Computed values

With HSE06 hybrid DFT, we obtain for MgNScTi₂ (P4/mmm, tetragonal) a formation energy from the elements of -0.75 eV/atom.
With HSE06 hybrid DFT, we obtain for zinc-blende boron nitride (+1.2% uniaxial strain along [111]) a calculated direct band gap of 10.22 eV. As measured, BN (hexagonal (layered), P63/mmc) has a smallest direct gap of 6.42 eV (film, 300 K, photocurrent excitation spectroscopy).
With M06-SX, we obtain for AgBr₆NaPt (P312, trigonal) a volume per atom of 29.6 Å^3/atom.
Calculations on AuBa₂ClO₂ (R-3m, rhombohedral) (+2% biaxial strain in the (11-20) plane) with r2SCAN meta-GGA yield a volume per atom of 26.5 Å^3/atom.
With SOGGA, we obtain for CaRh₃Sn₂ (P6mm, hexagonal) a formation energy from the elements of -0.56 eV/atom.
Calculations on WRh4Al3 (P4/mmm) with PET-OMat-S (machine-learned potential) yield a lowest zone-center optical phonon frequency (negative if imaginary) of 82.44 cm-1.
Calculations on SeSnTe (P-3m1, trigonal) (+1.5% biaxial strain in the (0001) plane) with v2-sregTM (remark: doubtful) yield an electronic DOS in a window of about ±0.2 eV centered on the Fermi energy of 0.607 states/eV per atom.
Calculations on white tin (tin) (+2% biaxial strain in the (110) plane, other dimensions held) with GFN1-xTB (tight binding) (remark: without LO-TO splitting) yield a maximum zone-center phonon frequency (no LO-TO splitting) of 197 cm-1. Experiment gives unstrained Sn (β-Sn, I41/amd) a highest zone-centre phonon of 132.5 cm⁻¹ (Γ5 mode, neutron scattering).
Calculations on beta-GaSe (P63/mmc) with CAM-B3LYP yield a calculated direct band gap of 4.361 eV. When GaSe (P63/mmc) is measured, the smallest direct gap is 1.97 eV (powder, diffuse reflectance).
With TPSS, we obtain for Cd₂Si₂Y (I4/mmm, tetragonal) an electronic DOS in a window of about ±0.2 eV centered on the Fermi energy of 0.279 states/eV per atom.
Calculations on Bi₂Cs₃Li₃ (R-3m, rhombohedral) with MACE-MPA-0 (machine-learned potential) yield a formation energy from the elements of -0.40 eV/atom.
Calculations on Cd₄S₂Se₃Zn (R3m, rhombohedral) with DFT (PBEsol) yield an electron band mass of 0.07 m0.
With HSE06 hybrid DFT, we obtain for IrSSn (P2₁/c, monoclinic) a calculated energy gap of 1.10 eV.
With DFT (PBEsol), we obtain for CaPd3ZnAl (P2/m) (on the lattice of CaNi3ZnAl) an electronic DOS in a window of about ±0.2 eV centered on the Fermi energy of 0.381 states/eV per atom.
Calculations on Cd₂Cs₂SSe₂ (C2/m, monoclinic) with HSE06 hybrid DFT yield a volume per atom of 34.3 Å^3/atom.
Calculations on Al₂Au₂Se₃Te (C2, monoclinic) (at 6 GPa) with DD-r2SCANH yield a calculated energy gap of 1.98 eV.